Simulation summary

DFT-LDA gives corundum-type In$_2$S$_3$ (remark: without LO-TO splitting) a top optical phonon of 343 cm-1. As measured, In2S3 (beta, I41/amd) has a highest zone-centre phonon of 368 cm⁻¹ (300 K, Raman).